DFT results

PBE+D3(BJ) run on HfS₂Se₂Sn (P3m1) (remark: doubtful) finished: mean electronic relative permittivity = 9.883, long-wavelength refractive index (mean over directions) = 3.144
PBEsol run on ordered Ba₀.₅Sr₀.₅TiO₃ (Cm), under biaxial strain of +1% in the (001) plane finished: lattice constant a = 5.634 Å, lattice constant b = 5.625 Å, lattice constant c = 7.797 Å, density = 5.600 g/cm³, mean distance to the nearest neighbour = 2.050 Å, shortest distance from Sr to its first shell of neighbours = 2.644 Å
LDA run on Cr2AsBr2I (Pmm2) finished: density of states within about 0.2 eV of the Fermi level = 0.319 states/eV per atom, spin polarisation near the Fermi level = 94.72 %, largest spin moment on one atom = 3.478 μB
PET-OMat-S (machine-learned potential) run on GeIrNi (Pmn2₁) finished: bulk modulus = 197 GPa
PBE+D3(BJ) run on As₂Cl₂PtZr (P2/m), under 1.5 GPa finished: density of states within about 0.2 eV of the Fermi level = 0.387 states/eV per atom
PBE run on kyanite (Al₂O₅Si) (P-1), uniaxially strained by +1% along [001] finished: volume = 9.5 Å³ per atom [lab value: unstrained Al2O5Si (P-1): volume = 9.13 Å³/atom (diffraction)]
PBEsol run on GST124 (I-4m2) finished: lattice constant a = 6.016 Å, lattice constant c = 11.88 Å, density = 6.382 g/cm³, mean distance to the nearest neighbour = 2.969 Å [lab value: GeSb2Te4 (stable, layered, R-3m): density = 6.467 g/cm³ (calculated from lattice parameters)]
HSE06 run on germanium telluride (P6₃mc) finished: computed band gap = 0.61 eV [lab value: GeTe (amorphous): optical gap = 0.7 eV (298 K, Tauc gap)]
rigid-ion Morse (force field) run on ordered Mg₀.₂Zn₀.₈O (R3m), under biaxial strain of -1.5% in the (0001) plane finished: energy relative to the unstrained cell = 4.111 meV/atom, mean in-plane stress, positive in tension = -3.815 GPa
PBE+SOC run on AgAl3 (I4/mmm) finished: density of states within about 0.2 eV of the Fermi level = 0.331 states/eV per atom, mean Fermi velocity = 13.32 10⁵ m/s
PBE+D3 run on ordered AlSe₀.₅S₀.₅ (P-6m2) finished: hole mass (harmonic mean over directions) = 0.504 m_e
GW (G0W0@PBEsol) run on zinc blende boron phosphide finished: computed band gap = 1.92 eV [lab value: band gap = 2.0 eV (300 K)]
PBEsol run on Bi₃SbTe₆, two-dimensional (2D) nanosheet, -1.5% in-plane biaxial strain finished: mean distance to the nearest neighbour = 3.025 Å, height between the outermost atoms = 7.604 Å, shortest distance from Bi to its first shell of neighbours = 3.008 Å, longest distance from Bi to its first shell of neighbours = 3.230 Å
GFN1-xTB (tight binding) run on AlB₅N₆ (P-62m) (remark: doubtful) finished: mean electron effective mass = 1.22 electron masses
PBEsol run on ordered Ta₀.₅Nb₁.₅AsBi (Pmm2), uniaxially strained by +4.5% along [001] finished: energy relative to the unstrained cell = 14.10 meV/atom, uniaxial stress, positive in tension = 4.949 GPa
PBE run on AlLu₂O₆Sc (R3) (remark: doubtful) finished: hole mass (harmonic mean over directions) = 2.977 m_e